| Crystal | Space group | Case | Method | Result | experimental value |
|---|---|---|---|---|---|
| Co2NiCu | P-6m2 | - | LDA (VWN) | D(E) averaged from about 0.2 eV below to about 0.2 eV above EF 0.985 states/eV per atom; mean Fermi velocity ⟨vF⟩ 3.011 10⁵ m/s; spin polarisation of the electronic states near the Fermi level -65.70 %; largest local spin magnetic moment μ_spin 1.670 μB | - |
| PdCo | Pm | shear strain of +4.5% between the [001] and [010] directions | GGA-PBE | D(E) averaged from about 0.2 eV below to about 0.2 eV above EF 1.006 states/eV per atom; spin polarisation of the electronic states near the Fermi level -72.47 %; largest local spin magnetic moment μ_spin 1.925 μB | unstrained PdCo (alloy, Fm-3m): ordered moment = 2 μB (for Co, neutron diffuse scattering) |